Calculated properties

[r2SCAN] FeN4 [P-1], biaxially strained by -3% in the (001) plane, cell otherwise fixed: electronic DOS in a window of about ±0.2 eV centered on the Fermi energy = 0.185 states/eV per atom, highest spin magnetic moment among all atomic sites = 0.000 μB, energy relative to the unstrained structure = 32.38 meV atom⁻¹, avg. in-plane stress (+ = tension) = -24.92 GPa
[r2SCAN] Al2PtRu [P4/mmm]: electronic DOS in a window of about ±0.2 eV centered on the Fermi energy = 0.146 states/eV per atom, direction-averaged ω_p = 4.974 eV, free-carrier plasma energy in the ab plane = 4.842 eV, Drude plasma energy ħω_p along the c axis = 5.228 eV, bulk resistivity × MFP, directional mean = 20.13 10⁻¹⁶ Ω m², product of resistivity and electron mean free path in the ab plane = 21.42 10⁻¹⁶ Ω m²
[vdW-DF3-opt1] In2Cu3Te2 [R-3m]: electronic DOS in a window of about ±0.2 eV centered on the Fermi energy = 0.227 states/eV per atom
[r2SCAN] Na2Mg2AsSb [P4mm]: electron effective mass m* = 0.22 m₀
[HSE06] β-Li3Sb: volume per atom = 17.3 Å3/atom; vs measured: volume 17.64 Å³/atom (diffraction)
[r2SCAN] ordered In0.25Ga0.25Al0.5P [Amm2], biaxially strained by +1% in the (001) plane, cell otherwise fixed: theoretical bandgap = 1.70 eV
[PBEsol] AlWO4 [C2/m], [100], [010] shear strain component = +4.5%: lowest optical phonon frequency at Γ (imaginary shown as negative) = 153.7 1/cm
[r2SCAN] InPdZr6 [Pm-3]: theoretical density = 7.458 g/cm^3, mean distance to the closest neighbouring atom = 2.811 angstrom, lattice constant a = 5.552 angstrom, mean bond length between the Pd site and its 12 nearest neighbours = 3.090 angstrom
[MGGAC] In2AuPd [P4/mmm]: electronic DOS in a window of about ±0.2 eV centered on the Fermi energy = 0.260 states/eV per atom, average v_F = 10.68 10⁵ m/s
[r²SCAN+SOC] AlZr2C MAX phase: volume per atom = 17.4 Å3/atom
[MACE-MPA-0 (machine-learned potential)] Ba2Sb2O2Te3 [C2/m]: bulk modulus = 31 GPa
[HISS] wurtzite CdO [P63mc], +3% biaxial strain in the (10-10) plane: theoretical direct gap E_g,dir = 1.818 eV, energy relative to the unstrained structure = 9.594 meV atom⁻¹, avg. in-plane stress (+ = tension) = 3.305 GPa; vs measured: unstrained CdO (Fm-3m): smallest direct gap 2.3 eV (approximate)
[r²SCAN+D3(BJ)] PtSnTiSe6 [P3m1], +3.6% isotropic strain within the (0001) plane: electronic DOS in a window of about ±0.2 eV centered on the Fermi energy = 0.239 states/eV per atom, energy relative to the unstrained structure = 26.16 meV atom⁻¹, avg. in-plane stress (+ = tension) = 4.815 GPa
[r2SCAN] B3P2Sb [Imm2], [100] axis strained uniaxially by +3.6%: energy relative to the unstrained structure = 16.10 meV atom⁻¹, σ (uniaxial, tension positive) = 10.33 GPa
[CHGNet 0.3.0 (machine-learned potential)] SmKSe2 [R-3m], external pressure of 1.5 GPa: volume per atom = 29.5 Å3/atom
[SevenNet-l3i5 (machine-learned potential)] Rb2N3I [P4/mbm]: formation energy from the elements = -0.68 eV/atom
[MACE-MPA-0 (machine-learned potential)] Ga3In2P3Te3 [Pmm2]: lowest optical phonon frequency at Γ (imaginary shown as negative) = 32.62 1/cm
[r²SCAN+D3(BJ)] BeSe [P-3m1]: theoretical density = 3.999 g/cm^3, mean distance to the closest neighbouring atom = 2.221 angstrom, lattice constant a = 3.638 angstrom, unit-cell edge length c = 6.375 angstrom, mean bond length between the Se site and its 4 nearest neighbours = 2.244 angstrom; vs measured: BeSe (sphalerite, F-43m): density 4.315 g/cm³
[PBEsol] GaIn2Fe6Ti3 [Immm]: TiFe2In–TiFe2Ga mixing energy (Fm-3m endmembers as reference) = 7.679 meV atom⁻¹, ν_H = 0.285, v_L (polycrystal) = 6.216 km s⁻¹, v_t (polycrystal) = 3.407 km s⁻¹, elastic Debye temperature θ_D = 481.9 K
[SevenNet-l3i5 (machine-learned potential)] Au2BaSi [Pmmn]: bulk modulus = 49 GPa
[PBEsol] MgAgLa2 [Amm2] (remark: without LO-TO splitting): ω_max(Γ) = 229 1/cm
[r2SCAN] InLuP2O8 [I-4m2]: formation energy from the elements = -2.79 eV/atom
[LAK] AlAgTe2 [P-4m2]: electron effective mass m* = 0.14 m₀
[DD-RSH-CAM] PbIn2BaCl6 [R3], at the lattice parameters of SrIn2PbCl6: theoretical direct gap E_g,dir = 4.710 eV
[HISS] Cu3N [Pm-3m], +2.4% isotropic strain within the (110) plane: theoretical bandgap = 1.19 eV; vs measured: unstrained Cu3N (Pm-3m): band gap 1.75 eV
[r²SCAN+D3(BJ)] OsOBr2 [Immm], at the lattice parameters of OsOCl2 (remark: without LO-TO splitting): ω_max(Γ) = 868 1/cm
[r2SCAN] Zn2MgCaBa2Se6 [C2/m]: ε_∞ (isotropic average) = 5.526, zero-frequency electronic refractive index (directional average) = 2.351
[HSE06] ZnHg2Cd3S6 [P3m1]: theoretical direct gap E_g,dir = 1.280 eV
[optB88-vdW] Sn2AgNi2Pd [Cmmm], +2.4% isotropic strain within the (100) plane: volume per atom = 19.3 Å3/atom
[r2SCAN] TiW2Si2C5 [R3m], [0001] axis strained uniaxially by +2%: electronic DOS in a window of about ±0.2 eV centered on the Fermi energy = 0.329 states/eV per atom, energy relative to the unstrained structure = 5.081 meV atom⁻¹, σ (uniaxial, tension positive) = 6.984 GPa
[GFN1-xTB (tight binding)] ordered Si0.5Ge0.5 [P-3m1], -1.5% isotropic strain within the (0001) plane: energy relative to the unstrained structure = 5.794 meV atom⁻¹, avg. in-plane stress (+ = tension) = -2.730 GPa
[r²SCAN+D3(BJ)] Ga2Sc2Y3N7 [I4/mmm]: volume per atom = 12.4 Å3/atom